Simulation summary

Cs$_{4}$F$_{12}$IrPt in P$\bar{3}$m1 by HSE06+D3(BJ) => highest spin magnetic moment among all atomic sites 0.564 Bohr magnetons
Co$_{3}$O$_{8}$Zn$_{2}$ in P6$_{3}$mc by r²SCAN => highest spin magnetic moment among all atomic sites 0.682 Bohr magnetons
CsLuMn$_{2}$O$_{6}$ in P$\bar{6}$m2, at 6 gigapascals by SCAN => highest spin magnetic moment among all atomic sites 2.662 Bohr magnetons
CsF$_{7}$Mn$_{2}$Rb$_{2}$ in I4/mmm by PBE+U => highest spin magnetic moment among all atomic sites 4.660 Bohr magnetons
Co$_{3}$Fe$_{2}$MnNi$_{2}$ in Pmmm by GGA-PBEsol => highest spin magnetic moment among all atomic sites 2.871 Bohr magnetons
BaO$_{6}$Ru$_{2}$Sr in Fm$\bar{3}$m, -1.5% isotropic strain within the (001) plane by GGA-PBE (remark: doubtful) => highest spin magnetic moment among all atomic sites 0.887 Bohr magnetons
Bi$_{2}$Ni$_{4}$O$_{9}$ in P2$_{1}$ by PBE+U => highest spin magnetic moment among all atomic sites 2.010 Bohr magnetons
LiMn2S4 in Fd-3m by r²SCAN => highest spin magnetic moment among all atomic sites 3.510 Bohr magnetons
FeNa$_{2}$O$_{8}$Se$_{2}$ in C2/c by PBE+U => highest spin magnetic moment among all atomic sites 3.770 Bohr magnetons
Ba$_{2}$GdO$_{6}$Sb in Fm$\bar{3}$m by r²SCAN => highest spin magnetic moment among all atomic sites 6.740 Bohr magnetons
MgNi3O4 in R-3m, at 1.5 GPa by GGA-PBEsol => highest spin magnetic moment among all atomic sites 1.246 Bohr magnetons
Cr4Tl13Si4 in Imm2 by GGA-PBE => highest spin magnetic moment among all atomic sites 3.060 Bohr magnetons
O$_{3}$TiV in R3c, -2% isotropic strain within the (10$\bar{1}$0) plane by r²SCAN => highest spin magnetic moment among all atomic sites 2.111 Bohr magnetons, energy relative to the unstrained structure 8.718 meV atom⁻¹, average in-plane normal stress (+ tensile, − compressive) -6.510 GPa
B$_{3}$CoV in Cmcm by GGA-PBE => highest spin magnetic moment among all atomic sites 0.000 Bohr magnetons
Bi$_{2}$MnSr in I$\bar{4}$m2, +0.75% [110] uniaxial strain by GGA-PBEsol => highest spin magnetic moment among all atomic sites 3.721 Bohr magnetons, energy relative to the unstrained structure 0.370 meV atom⁻¹, σ (uniaxial, tension positive) 0.611 GPa [expt.: Bi2MnSr (I4/mmm): ordered moment = 3.75 μB (for Mn, at 10 K, by neutron diffraction, on a single crystal)]
Mg$_{3}$MnNi$_{3}$O$_{8}$ in R$\bar{3}$m by r²SCAN => highest spin magnetic moment among all atomic sites 2.930 Bohr magnetons
CrMg$_{2}$O$_{8}$V$_{2}$ in Cmce by PBE+U => highest spin magnetic moment among all atomic sites 3.570 Bohr magnetons
rhodochrosite (manganese(II) carbonate) in R-3c, uniaxially strained by +0.5% along [11-20] by GGA-PBEsol => highest spin magnetic moment among all atomic sites 4.124 Bohr magnetons, energy relative to the unstrained structure 0.086 meV atom⁻¹, σ (uniaxial, tension positive) 0.661 GPa [expt.: unstrained MnCO3 (calcite, R-3c): ordered moment = 5 μB (for Mn)]
MnO$_{7}$Y$_{4}$ in C2/m by r²SCAN => highest spin magnetic moment among all atomic sites 4.340 Bohr magnetons
K$_{2}$N$_{6}$NiO$_{12}$Sr in Fm$\bar{3}$, at 4.5 gigapascals by AM05 => highest spin magnetic moment among all atomic sites 1.361 Bohr magnetons
monoclinic MnS$_{4}$Sb$_{2}$ by HSEsol => highest spin magnetic moment among all atomic sites 4.460 Bohr magnetons
HgMn$_{2}$Sn$_{2}$ in Cmce by GGA-PBE => highest spin magnetic moment among all atomic sites 3.310 Bohr magnetons
EuFe$_{6}$In$_{6}$ in Immm by PBE+U => highest spin magnetic moment among all atomic sites 6.790 Bohr magnetons
CoGeNa$_{2}$O$_{4}$ in Pmn2$_{1}$, ferromagnetic (001) planes stacked antiferromagnetically by GGA-PBEsol => highest spin magnetic moment among all atomic sites 2.416 Bohr magnetons, ΔE vs. the FM-initialized calculation 1.83 meV per Co atom [expt.: CoGeNa2O4 (phase not stated): ordered moment = 3 μB (for Co, 1.2 K)]
F$_{4}$MgMn in Cmmm, +1% [010] uniaxial strain by LDA (VWN) => highest spin magnetic moment among all atomic sites 4.409 Bohr magnetons
CdF$_{7}$KMn$_{2}$ in Imma by r²SCAN => highest spin magnetic moment among all atomic sites 4.610 Bohr magnetons
F$_{4}$K$_{2}$Ni in I4/mmm by GGA-PBE (remark: not the ground state) => highest spin magnetic moment among all atomic sites 1.724 Bohr magnetons [expt.: ordered moment = 2 μB (F4K2Ni type, for Ni)]
FeO$_{7}$RbTa$_{2}$ in Pmc2$_{1}$ by r²SCAN => highest spin magnetic moment among all atomic sites 4.060 Bohr magnetons
Mn$_{3}$O$_{6}$Te in R$\bar{3}$, +1% uniaxial deformation along [11$\bar{2}$0], cell otherwise fixed by GGA-PBEsol => highest spin magnetic moment among all atomic sites 4.433 Bohr magnetons, energy relative to the unstrained structure 0.582 meV atom⁻¹, σ (uniaxial, tension positive) 1.962 GPa
Rb2Cr6O13 in C2/m by PBE+U => highest spin magnetic moment among all atomic sites 2.580 Bohr magnetons
LiCrS2 in C2/m, -0.5% uniaxial strain along [001] by GGA-PBEsol => highest spin magnetic moment among all atomic sites 2.656 Bohr magnetons, energy relative to the unstrained structure 0.142 meV atom⁻¹, σ (uniaxial, tension positive) -0.490 GPa [expt.: unstrained LiCrS2 (P-3m1): ordered moment = 2.26 μB (powder, for Cr, neutron diffraction)]
AsCrP$_{3}$ in C2/c by GGA-PBE => highest spin magnetic moment among all atomic sites 0.030 Bohr magnetons